Al2Ca2Se5 in P-3m1, +1.5% biaxial strain in the (0001) plane
functional: r2SCAN+D3(BJ)
mean atomic volume: 26.1 A^3/atom

Na2Se in P-3m1
functional: HSE03
computed minimum direct energy gap: 2.022 eV

Ge2PdPt in Pmn2_1
functional: PBEsol
D(E) averaged from about 0.4 eV below to about 0.4 eV above E_F: 0.282 states/eV per atom
G_Hill: 59.35 GPa
polycrystalline Young's modulus (Hill): 157.9 GPa
largest normal-mode wavenumber at the simulation cell's Brillouin-zone center: 248.5 1/cm
PtGe–PdGe mixing energy (Pnma endmembers as reference): -12.04 meV atom⁻¹
Poisson's ratio ν_H in the Hill approximation: 0.331

In4N2PSb in Pm
functional: r2SCAN
D(E) averaged from about 0.4 eV below to about 0.4 eV above E_F: 0.143 states/eV per atom
largest normal-mode wavenumber at the simulation cell's Brillouin-zone center: 495.6 1/cm
In4N3Sb–In4P3Sb mixing energy (Pmm2 endmembers as reference): 29.54 meV atom⁻¹

CaZn2O3 in P63mc
functional: PBEsol
remark: doubtful
⟨ε_∞⟩: 4.431
lattice thermal conductivity at room temperature, averaged over x, y and z: 11.22 W/m-K
lattice thermal conductivity perpendicular to the c axis at room temperature: 13.12 W/m-K
c-axis phonon thermal conductivity κ_ph at room temperature: 7.439 W/m-K
direction-averaged lattice contribution to the thermal conductivity at room temperature with every element isotopically pure: 11.63 W/m-K
zero-frequency electronic refractive index (directional average): 2.105

NbPt2SSe5 in P3m1
functional: r2SCAN+rVV10
mean atomic volume: 21.6 A^3/atom

tungstic oxide in Pbcm, -1.5% uniaxial strain along [100]
functional: PET-OMat-S (machine-learned potential)
remark: doubtful
mean atomic volume: 14.2 A^3/atom
experiment: unstrained WO3 (P21/c): volume 13.24 Å³/atom (diffraction)

wolframite-type indium orthovanadate in P2/c
functional: r2SCAN+rVV10
mean atomic volume: 10.9 A^3/atom
experiment: InVO4 (Cmcm): volume 13.53 Å³/atom (diffraction)